| Compound | Symmetry | Case | Functional | Remark | Result | experiment |
|---|---|---|---|---|---|---|
| W10Mg6Li3NaN20 | Pmm2 | (010)-oriented surface | the study of adsorption in HSE06 (starting from r2SCAN's structures) | - | E_ads(Cl) from HSE06 -1.29 eV | - |
| TlGaTe2 | C2/c | - | r2SCAN+rVV10 | - | shear modulus of elasticity 11 GPa; elastic modulus 28 GPa | - |
| Gd12Al16Hf3O48 | R-3 | - | r²SCAN | - | crystallographic density D_x 6.44 g cm⁻³; formation energy ΔE_cp relative to the most competing phases 45 meV per atom; crystal binding energy relative to isolated atoms 6.83 eV per atom | - |
| Al4Ni14Co26PrLiB12 | R3m | (0001)-oriented surface | RPBE | - | E_surf 1.74 J/m² | - |
| GaTh | I4_1/amd | - | revTPSS | - | ΔH_f -0.58 eV per atom | - |
| RbW2O6 | Cmmm | - | HSE | - | net magnetic moment μ 0.00 μB per atom | - |
| wurtzite AlN | P6_3mc | - | DFT-LDA | - | ΔH_f -1.70 eV per atom | formation enthalpy = -318 kJ/mol (298 K, Kubaschewski thermochemical tables) |
| PuCaO4 | R-3m | - | GGA-PBEsol | - | bulk modulus 146 GPa | - |
| TlSO4F | C2/c | - | r2SCAN+rVV10 | - | ΔH_f -1.42 eV per atom | - |
| Rb2GeCl4 | Pnma | - | r2SCAN+rVV10 | - | shear modulus of elasticity 8 GPa; elastic modulus 21 GPa | - |
| CdTe | I-43d | - | DD-RSH-CAM with spin-orbit coupling | - | offset of the lowest direct gap above the band gap calculated with DD-RSH-CAM 0.00 eV | - |
| Ti19CuN20 | Imma | neutral nitrogen vacancy (V(N)) | r²SCAN | - | net magnetic moment of the vacancy supercell relative to the pristine supercell 0.00 Bohr magnetons | - |
| HgNaAs7O18 | R3m | (11-23)-oriented surface | r2SCAN+rVV10 | - | E_surf 0.89 J/m² | - |
| Al2MnO5 | Cmcm | - | r²SCAN | - | bulk modulus 210 GPa | - |
| Zr3ScN | Pm-3m | - | r²SCAN | - | elongation ratio of the Wulff shape 1; flatness of the equilibrium crystal shape 1; surface area fraction of the dominant form on the equilibrium crystal shape 43 %; Wulff-shape surface energy Σγ_hkl A_hkl/ΣA_hkl 1.69 J/m²; formation energy E_f of 5 nm NPs -0.517 eV per atom; Wadell sphericity of the Wulff polyhedron 0.95 | - |
| FeNiBiSbS2 | P2_1 | (001)-oriented surface | r2SCAN+rVV10 | - | work function 4.71 eV | - |
| NiNb7V7AsO32 | P1 | - | r2SCAN+U | the magnetic order is undecided | site magnetic moment (max.) 1.67 Bohr magnetons; magnetisation μ_0M 0.16 T; ferromagnetic stabilization energy relative to the lowest competing magnetic order -12 meV per magnetic atom | - |
| K2RbSeF | Pna2_1 | - | r²SCAN | - | crystallographic density D_x 3.07 g cm⁻³; formation energy ΔE_cp relative to the most competing phases 14 meV per atom; crystal binding energy relative to isolated atoms 3.10 eV per atom | - |
| BiTlS2 | R-3m | - | r2SCAN+rVV10 | - | bulk modulus 49 GPa | bulk modulus = 37.65 GPa (powder, equation of state under pressure) |
| Cs5HI4 | P4/m | against: Si | G₀W₀@r2SCAN | - | theoretical E_g^QP (G₀W₀) 5.31 eV | - |
| BaLiTeF | P4/nmm | - | HSE | - | atomic volume 24.7 A^3/atom | - |
| CuPd3 | P-3m1 | - | r²SCAN | the magnetic order is undecided | net magnetic moment μ 0.11 μB per atom | - |
| Ni16Ho6Si7 | Fm-3m | carbon interstitial (C(i)) | r²SCAN | 4f moments left out | single-atom carbon binding energy in the host 0.18 eV; volume change on inserting one C atom 2.4 Å^3; change in total magnetic moment of the cell on adding one C atom 0.00 Bohr magnetons | - |
| Zn2PtO4 | P4122 | - | r²SCAN | - | ΔH_f -1.23 eV per atom | - |